compound, symmetry, case, theory, remark, result, expt.
IrNiSi, F-43m, "(110) surface, 11.5 Å film", DFT-HSE06, doubtful: it includes the strain energy of another functional's geometry, surface energy per unit area 2.21 J/m², -
trigonal Mo3VS3Se5, No. 156, "Sb substitutional on Se (site 4 of 5), 1 in every 15 substituted", r2SCAN+D3(BJ), -, cell length a 3.254 Å; c lattice constant 25.55 Å; average distance from the dopant site to its 3 nearest neighbors 2.771 Å; relative change in mean atomic volume 0.872 %, -
Nb4VIr5, P4/mmm, -, r2SCAN+SOC, -, DOS within ~0.2 eV of EF 0.877 states/eV per atom, -
InGaP2, Cm, "(010) surface, 6.0 Å film", HISS, -, calculated smallest valence-to-conduction band gap at the same k-point 1.597 eV, "bulk InGaP2 (alloy, F-43m): band gap = 1.9 eV (295 K)"
hexagonal BaSi2, No. 191, "Rb substitutional on Ba, 1 in every 12 substituted", OFR2, doubtful: it includes the strain energy of another functional's geometry, energy of substitution 1.68 eV, -
Y5AuTe4, -, "(001) film, ~9 Å thick, indexed on the ordered crystal's axes, outermost Y replaced by Gd", DFT-PBEsol, -, workfunction 3.16 eV, -
CaPt2GaSi, P4/nmm, "(100) surface, 8.3 Å film", r2SCAN+D3(BJ)-ATM, -, calculated electronic band gap 0.00 eV, -
triclinic Y2CuS2Te2O14, No. 2, -, DFT-PBEsol, -, largest local magnetic moment (spin contribution) 0.615 Bohr magnetons, -
monoclinic Cu2ZnHg3B2Se8, No. 5, -, BEEF-vdW, doubtful: it includes the strain energy of another functional's geometry, formation energy from the elements -0.14 eV per atom, -
SrCa5Te6, C2/m, "Se substituting for Te (site 1 of 2), 1 in 18", DFT-r2SCAN, -, cell length a 7.855 Å; b lattice parameter 13.61 Å; c lattice constant 7.854 Å; average distance from the dopant site to its 6 nearest neighbors 3.104 Å; relative change in mean atomic volume -1.078 %, -
NbRu3Ge2, P4/mmm, "(101) surface, 8.6 Å film", DFT-PBEsol, -, workfunction 4.47 eV, -
perovskite CaRuO3, -, -, DFT-PBEsol, -, DOS within ~0.4 eV of EF 0.794 states/eV per atom, -
Hf2Ta3Mo3C8, P1, "neutral Mo vacancy (site 2 of 3), 32-atom cell, from the pure elements", DFT-r2SCAN, -, defect formation enthalpy ΔHf 2.36 eV, -
trigonal RhCu3Al6, No. 156, "In substitutional on Al (site 1 of 6), 1 in every 18 substituted", optB88-vdW, doubtful: it includes the strain energy of another functional's geometry, energy of substitution 0.75 eV, -
monoclinic LiScSi2O6, No. 15, "(001) slab, film thickness 5.0 Å", MS-PBEl, -, valence band maximum below the vacuum level 6.14 eV, -
CaRuCuSi2, I-4m2, "(100) surface, 8.0 Å film", N12, -, DOS within ~0.2 eV of EF 0.628 states/eV per atom, -
trigonal NbSnS3Se, No. 156, "Sb substitutional on Sn (next to 6 S), 1 in every 6 substituted", MACE-MPA-0 (machine-learned potential), doubtful: it includes the strain energy of another functional's geometry, energy of substitution 0.92 eV, -
CaNi3Al2, P6/mmm, "neutral Al-on-Ni antisite, 36-atom cell, from the pure elements", BEEF-vdW, doubtful: it includes the strain energy of another functional's geometry, defect formation enthalpy ΔHf 0.88 eV, -
monoclinic Pd2AuAgSn4, No. 10, "neutral Au antisite on the Pd site (next to 2 Au and 6 Sn), supercell size: 32 atoms", DFT-PBEsol, -, DOS within ~0.4 eV of EF 0.353 states/eV per atom, -
tetragonal Zr2Ni2GeSb, No. 122, -, DFT-r2SCAN, -, DOS within ~0.4 eV of EF 0.386 states/eV per atom, -
monoclinic ScTaO4, No. 10, "neutral Ta antisite on the Sc site, supercell size: 24 atoms, reference: pure elements", r2SCAN+D3(BJ), -, defect formation enthalpy ΔHf 4.62 eV, -
cubic ordered Ti3Te0.5Se0.5, No. 200, -, DFT-r2SCAN, -, DOS within ~0.4 eV of EF 1.250 states/eV per atom; ΔH_mix relative to Ti3Te (Pm-3n) and Ti3Se (Pm-3n) 15.28 meV/atom, -
PdCu4, C2/m, "Ni substituting for Pd, 1 in 6", HSE12, -, DOS within ~0.4 eV of EF 0.226 states/eV per atom, -
monoclinic Y2Sc5AlN8, No. 12, "O substitutional on N (next to 4 Sc and 2 Y), 1 in every 16 substituted", DFT-r2SCAN, -, energy of substitution -3.14 eV, -
hexagonal TiCu3, No. 194, -, DFT-PBEsol, -, minimum optical phonon frequency ω_min at the Γ point (imaginary modes negative) 60.45 cm⁻¹, -
RhPdZnGa, F-43m, -, PET-MAD-S 1.6 (machine-learned potential), without LO-TO splitting, highest-frequency Γ mode without LO–TO splitting 203 cm⁻¹, -
fluorite-type CoSi2, -, "W substitutional on Si, 1 in every 16 substituted", DFT (LDA), doubtful: it includes the strain energy of another functional's geometry, energy of substitution 1.07 eV, -
monoclinic Cs2BaCd2Se4, No. 12, "(010) slab, film thickness 8.9 Å", HLE16, -, valence band maximum below the vacuum level 4.85 eV, -
PtNi3Al4, I4/mmm, "neutral Al-on-Pt antisite, 32-atom cell, from the pure elements", DFT-HSE06, doubtful: it includes the strain energy of another functional's geometry, defect formation enthalpy ΔHf 2.74 eV, -
FeIr2Ni, I-4m2, "(100) surface, 5.5 Å film", DFT-PBEsol, -, DOS within ~0.2 eV of EF 1.397 states/eV per atom; spin polarization near EF -7.20 %; largest local magnetic moment (spin contribution) 2.950 Bohr magnetons, -
Y6CuBi2, P31m, "In substituting for Bi, 1 in 6", DFT-PBEsol, -, spin polarization near EF -0.64 %; largest local magnetic moment (spin contribution) 0.250 Bohr magnetons, -
monoclinic ScGa3Al3N7, No. 8, "P substitutional on N (site 3 of 7), 1 in every 21 substituted", DFT-HSE06, -, cell length a 10.65 Å; b lattice parameter 3.212 Å; c lattice constant 9.641 Å; average distance from the dopant site to its 4 nearest neighbors 2.222 Å; relative change in mean atomic volume 3.378 %, -